Simulation summary

## D022 Ga3Nb
r2SCAN results
resistivity at 300 K (a): 25 μΩ cm
resistivity at 300 K (c): 26 μΩ cm

## Sc2RuIn (P4/mmm)
r2SCAN results
resistivity at 300 K (a): 18 μΩ cm
resistivity at 300 K (c): 8.9 μΩ cm

## Sr2PdPt3Al4 (P-4m2)
r2SCAN results
resistivity at 300 K (a): 20 μΩ cm
resistivity at 300 K (c): 41 μΩ cm

## shandite-type Sn2Ni3S2 (R-3m, no. 166)
PBEsol + SOC results
resistivity at 300 K (a): 35 μΩ cm
resistivity at 300 K (c): 82 μΩ cm
expt.: resistivity = 40 μΩ cm (polycrystal, 98% dense, 300 K, Linseis LSR3-800)

## orthorhombic NiGdGe2 (Cmcm, no. 63)
PBEsol results
resistivity at 300 K (a): 22 μΩ cm
resistivity at 300 K (b): 53 μΩ cm
resistivity at 300 K (c): 23 μΩ cm

## tetragonal ordered Hf0.5Zr0.5C (P4/mmm, no. 123)
PBEsol + SOC results
resistivity at 300 K (a): 16 μΩ cm
resistivity at 300 K (c): 16 μΩ cm

## tetragonal Zn2PtMg (I4/mmm, no. 139)
PBEsol + SOC results
resistivity at 300 K (a): 6.7 μΩ cm
resistivity at 300 K (c): 12 μΩ cm

## orthorhombic AlPtNd (Pnma, no. 62)
r2SCAN results
resistivity at 300 K (a): 56 μΩ cm
resistivity at 300 K (b): 49 μΩ cm
resistivity at 300 K (c): 98 μΩ cm